According to HSE06, ZnNi$_2$O$_4$ [I4$_1$/amd] has an E$_g$^HSE06 of 1.63 eV.

Measurements on PbCu2O2 (C2/c) find a band gap of 1.7 eV (powder, optical measurement). At the HSE06 level, PbCu$_2$O$_2$ [C2/c] shows a computed band gap of 1.59 eV.

At the r2SCAN+rVV10 level, LiVO3 [Pnma] shows an elastic shear modulus of 21 GPa and a Young's modulus of elasticity of 58 GPa.

At the rev-vdW-DF2 level, Bi$_2$TeI [R$\bar{3}$m] shows a net spin moment of 0.00 μB/atom.

At the PBE level, NiMn$_2$O$_5$ [P$\bar{1}$] shows a ΔE$_f$ of -1.43 eV atom⁻¹.

According to r²SCAN, NaYB$_8$ [Cmmm] has a ΔE$_f$ of -0.36 eV atom⁻¹.

According to PBEsol, AgBiTe$_2$ [P3m1] has a net spin moment of 0.00 μB/atom.

According to the RPA on formation and cohesion (on PBEsol's orbitals), MoAl$_3$ [C2/m] has a formation energy in the random phase approximation of -0.33 eV atom⁻¹ and an E$_{coh}$ (RPA) of 4.34 eV atom⁻¹.

At the PBE level, Tm$_3$Au$_4$ [R$\bar{3}$] shows a compression modulus of 94 GPa.

According to HSE06, BeV$_2$O$_6$ [C2] has a computed band gap of 4.00 eV.

At the r2SCAN+U level, Mn$_3$WO$_6$ [R$\bar{3}$] shows a computed lowest direct bandgap of 2.17 eV.

At the HSE06 level, KNaY2Se4 [R-3m] shows a computed lowest direct bandgap of 3.66 eV.

According to r²SCAN, Na$_2$TiCl$_4$ [Pbam] has a computed lowest direct bandgap of 1.05 eV.

At the r2SCAN+U level, Ti$_2$TcO$_6$ [P4$_2$/mnm] shows a net spin moment of 0.00 μB/atom.

According to r²SCAN, Pd$_5$Tl [P$\bar{6}$2m] has an atomic volume of 16.0 Å³ per atom.

At the PBEsol+DMFT at 600 K with a fixed double counting, paramagnetic level, KLa$_2$V$_3$O$_9$ [C2/m] (double counting: fixed, kelvin: 600) shows a DMFT bandgap E$_g$ in the PM phase of 0.0 eV, a mass renormalisation factor within DMFT of 2.1, a γ per formula unit (DMFT) of 35.2 mJ/(mol K²), a largest PM-state long-lived site magnetic moment along one axis calculated with DMFT of 0.9 μB and a maximum root-mean-square z component of the instantaneous local moment in DMFT of 1.72 μB.

At the r²SCAN level, GdTiTeI$_5$ [P1] shows an atomic volume of 41.1 Å³ per atom.

According to r2SCAN+U, NaCuNiF$_6$ [P2$_1$] has a D$_{calc}$ of 4.06 g/cc.

According to HSE06, LiBH$_4$ [I$\bar{4}$] has a computed band gap of 7.26 eV.

Experimentally, YbF2 (Fm-3m) has a formation enthalpy of -1184 kJ/mol (298 K). At the PBE level, YbF$_2$ [Fm$\bar{3}$m] shows a ΔE$_f$ of -3.65 eV atom⁻¹.

According to PBE, Zn$_3$Mn$_5$O$_{12}$ [P1] has a D$_{calc}$ of 5.48 g/cc, an E$_{compound}$ − E$_{competing}$ phases of 19 meV/atom and a cohesive energy per atom of 4.61 eV atom⁻¹.

According to r²SCAN, Hf$_3$Pd$_2$ [I4/mmm] (spin-restricted) has a ΔE$_f$ of -0.53 eV atom⁻¹.

At the PBE level, MoFe$_4$Si$_3$ [Im$\bar{3}$m] shows a computed band gap of 0.00 eV.

At the HSE06 level, NaLiWO$_4$ [R$\bar{3}$] shows a ΔE$_f$ of -2.22 eV atom⁻¹.

At the PBE level, AgHgF$_8$ [P$\bar{1}$] shows a maximum local magnetic moment of 0.25 μB, a saturation magnetisation μ_0M_s of 0.07 T, a spin polarization ratio at the Fermi energy (absolute value) of 93 % and a magnetic energy difference ΔE = E$_{other}$ − E$_{FM}$ (lowest-energy other order) of 2 meV per magnetic atom.

According to r²SCAN, Ca$_2$OsH$_6$ [Fm$\bar{3}$m] has an energy required to liberate one H$_2$ molecule of 2.12 eV per molecule and a first-step weight loss due to H$_2$ release of 2.19 %.

According to r²SCAN, Cu$_2$MnSnTe$_4$ [I$\bar{4}$2m] has a net spin moment of 0.00 μB/atom.

According to r2SCAN+rVV10, ThCl2F2 [Cmcm] has an elastic shear modulus of 20.4 GPa and a Young's modulus of elasticity of 52 GPa.

As measured, Ag5Pb2O6 (P-31m) has a volume of 15.13 Å³/atom (diffraction). According to r²SCAN, Ag$_5$Pb$_2$O$_6$ [C2] has an atomic volume of 16.0 Å³ per atom.

At the r²SCAN level, Ti$_2$NiAl$_3$ [P6$_3$/mmc] shows a net spin moment of 0.42 μB/atom.

According to PBE, BaCaP$_2$S$_6$ [Pc] has a net spin moment of 0.00 μB/atom.

According to r²SCAN, Li$_{13}$Pd$_3$ [P4/mmm] has an atomic volume of 16.0 Å³ per atom.